Calculated properties

- Ag3AlIn2Te6 in C2: hybrid DFT (HSE06) calculated min. direct gap 0.883 eV, harmonic average of the effective mass of holes over crystal directions 0.223 m₀
- ilmenite zinc metastannate, biaxially strained by -3% in the (0001) plane: GLLB-SC calculated min. direct gap 3.703 eV; vs experimental value: unstrained ZnSnO3 (R-3): optical gap = 3.7 eV (at an unstated temperature, by optical absorption)
- Ga2Se3 (digallium triselenide) in Imm2, with the lattice vectors of Ga2S3: HSE03 calculated min. direct gap 1.708 eV; vs experimental value: unstrained Ga2Se3 (α, sphalerite, F-43m): smallest direct gap = 2.1 eV
- hawleyite (cadmium sulphide), +1.5% uniaxial deformation along [111], cell otherwise fixed: DD-r2SCANH calculated min. direct gap 2.366 eV; vs experimental value: unstrained CdS (sphalerite, F-43m): band gap = 2.4 eV
- CaTeO4 (calcium tellurate) in P2/c: GW (G0W0 from HSE06) calculated min. direct gap 5.131 eV
- AlBN2 in R3m: M06-SX calculated min. direct gap 5.535 eV
- thortveitite (scandium disilicate): DD-RSH-CAM calculated min. direct gap 8.723 eV
- CaN2Cl2 in C2/m: HSE06+D3 calculated min. direct gap 7.392 eV